Calculations on Ca1 O4 Zn3 (Pm) with rigid-ion Morse (force field) yield a Hill-averaged shear modulus GH of 19.02 GPa and a VRH Young's modulus of 54.18 GPa.
Calculations on Al1 Ga2 P2 Sb1 (Imm2) with PET-MAD-S 1.6 (machine-learned potential) yield a lowest q = 0 optical phonon frequency ν_opt (minus sign if imaginary) of 73.77 cm⁻¹.
Calculations on O4 Si1 Sn1 (P2) (+1.5% uniaxial strain along [010], other dimensions held) with GGA-PBE yield an electron effective mass m* of 0.52 m_0.
Calculations on CaPt5 (P6/mmm) with GGA-PBE yield a lattice parameter a of 5.390 Å, a cell parameter along the c axis of 4.421 Å, a density of 15.16 g/cm^3 and an average distance from each atom to its closest neighbor of 2.767 Å. Experimentally, CaPt5 (P6/mmm) has a = 5.322, c = 4.368 Å.
Calculations on Cd1 Te2 Zn1 (P3m1) (+1.5% biaxial strain in the (0001) plane) with bond-order (force field) (remark: without LO-TO splitting) yield a highest phonon wavenumber at q = 0 (without LO–TO splitting) of 222 cm⁻¹.
Calculations on Hf1 O4 V1 (R-3m) with LAK yield a net magnetic moment μ of 0.17 μ_B/atom.
Calculations on S1 Se1 Ta1 (P-6m2) with GGA-PBE yield a density of states within about 0.2 eV of the Fermi energy of 0.752 states/eV per atom.
With GGA-PBEsol, we obtain for Al3 N8 V3 (P-6) (remark: doubtful: it includes the strain energy of another functional's geometry) a formation energy of -0.93 eV/atom.